{"formula": "hexagonal SiO2", "sg": "P6422", "xc": "r2SCAN meta-GGA", "electron effective mass m* [m_e]": 0.52, "experiment": "SiO2 (amorphous): electron mass = 0.5 m_e (film, tunnelling effective mass, thermally grown thin oxide, Fowler-Nordheim tunnelling)"}
{"formula": "tetragonal TiBaO3", "sg": "P4mm", "xc": "HSE06 hybrid DFT", "calculated minimum direct energy gap [eV]": 3.584, "experiment": "smallest direct gap = 3.13 eV (tetragonal, single crystal, 298 K, from k^2 extrapolation, optical absorption edge)"}
{"formula": "In4AlP2As3", "sg": "I-4m2", "xc": "AM05", "remark": "doubtful: it includes the strain energy of another functional's geometry", "E_form [eV atom⁻¹]": -0.24}
{"formula": "Ba2Mn2Sb3Bi", "sg": "I4mm", "xc": "PET-OMat-S (machine-learned potential)", "average volume per atom [Å3/atom]": 31.4}
{"formula": "monoclinic Ni2CoFe5B8", "sg": "Pm", "xc": "rSCAN", "net spin moment [μB/atom]": 0.60}
{"formula": "rhombohedral RuNi", "sg": "R-3m", "xc": "PET-OMat-S (machine-learned potential)", "average volume per atom [Å3/atom]": 12.5}
{"formula": "rutile-type MnF2", "xc": "GGA-PBE", "calculated band gap [eV]": 2.10, "experiment": "band gap = 9.0 eV (rutile)"}
{"formula": "hexagonal CoMnSc12Te4", "sg": "P-62m", "case": "at 6 GPa", "xc": "SevenNet-l3i5 (machine-learned potential)", "average volume per atom [Å3/atom]": 20.4}
{"formula": "trigonal VMoSSe3", "sg": "P3m1", "case": "+2% biaxial strain in the (0001) plane", "xc": "r²SCAN+rVV10", "DOS near EF (about ±0.2 eV) [states/eV per atom]": 0.146, "spin polarization near the Fermi level [%]": 19.86, "largest local spin magnetic moment μ_spin [Bohr magnetons]": 1.142}
{"formula": "tetragonal AgZr2", "sg": "I4/mmm", "case": "at 6 GPa", "xc": "GGA-PBEsol", "ΔV/V [%]": -4.926}
{"formula": "trigonal AlGaSc2N4", "sg": "P3m1", "case": "at 3 GPa", "xc": "PET-OMat-S (machine-learned potential)", "remark": "without LO-TO splitting", "highest phonon wavenumber at q = 0 (without LO–TO splitting) [cm^-1]": 735}
{"formula": "tetragonal Nb3TiCN3", "sg": "P4/mmm", "case": "+2% biaxial strain in the (001) plane, other dimensions held", "xc": "r2SCAN meta-GGA", "average nearest-neighbor distance ⟨dNN⟩ [angstrom]": 2.197, "shortest Nb–X distance (X in the first shell) [angstrom]": 2.197, "longest Nb–neighbour distance in the first coordination sphere [angstrom]": 2.240}
{"formula": "Mn6SnGeC2", "sg": "P4/mmm", "case": "+2% uniaxial strain along [001]", "xc": "GGA-PBE", "mean transverse strain ε_trans [%]": -0.337}
{"formula": "ScAlO3", "sg": "R32", "case": "at 4 GPa", "xc": "GGA-PBEsol", "average volume per atom [Å3/atom]": 9.9, "experiment": "ScAlO3 (Pnma) at ambient pressure: volume = 9.30 Å³/atom (293 K, diffraction)"}
{"formula": "Ta3Ge2Si4", "sg": "C2", "case": "+2% uniaxial strain along [100]", "xc": "r2SCAN meta-GGA", "average volume per atom [Å3/atom]": 15.2}
{"formula": "orthorhombic ZrSi3C2Ge2", "sg": "Amm2", "xc": "GGA-PBEsol", "DOS near EF (about ±0.2 eV) [states/eV per atom]": 0.240}
{"formula": "NaLiO", "sg": "F-43m", "xc": "r2SCAN meta-GGA", "calculated minimum direct energy gap [eV]": 3.592}
{"formula": "β-SnAg8Se6", "case": "+1.5% biaxial strain in the (001) plane", "xc": "PET-MAD-S 1.6 (machine-learned potential)", "strain energy [meV per atom]": 1.517, "average in-plane stress (tensile positive) [GPa]": 0.708}
{"formula": "SnS2", "case": "free-standing 2D crystal", "xc": "rev-vdW-DF2", "CBM depth below vacuum [eV]": 5.61}
{"formula": "CoCu", "sg": "Cmmm", "case": "at 6 GPa", "xc": "MACE-MPA-0 (machine-learned potential)", "average volume per atom [Å3/atom]": 11.2}
{"formula": "orthorhombic Y2Se2HI", "sg": "Pmm2", "xc": "PBE+D3(BJ)", "unit cell dimension a [angstrom]": 3.775, "length of lattice vector b [angstrom]": 3.887, "length of lattice vector c [angstrom]": 9.525, "theoretical density [g/cc]": 5.508, "average nearest-neighbor distance ⟨dNN⟩ [angstrom]": 2.546}
{"formula": "hexagonal YTe", "sg": "P-6m2", "case": "+2.25% biaxial strain in the (0001) plane", "xc": "GGA-PBE", "DOS near EF (about ±0.2 eV) [states/eV per atom]": 1.399, "average vF [10⁵ m/s]": 2.589, "strain energy [meV per atom]": 8.488, "average in-plane stress (tensile positive) [GPa]": 2.066}
{"formula": "tetragonal In5PAs4", "sg": "I-4", "case": "+1% biaxial strain in the (001) plane", "xc": "GGA-PBEsol", "remark": "without LO-TO splitting", "highest phonon wavenumber at q = 0 (without LO–TO splitting) [cm^-1]": 300}
{"formula": "KO3Br", "sg": "R3m", "xc": "PET-OMAD-S (machine-learned potential)", "softest optical mode frequency at q = 0 (negative if unstable) [cm^-1]": 88.57}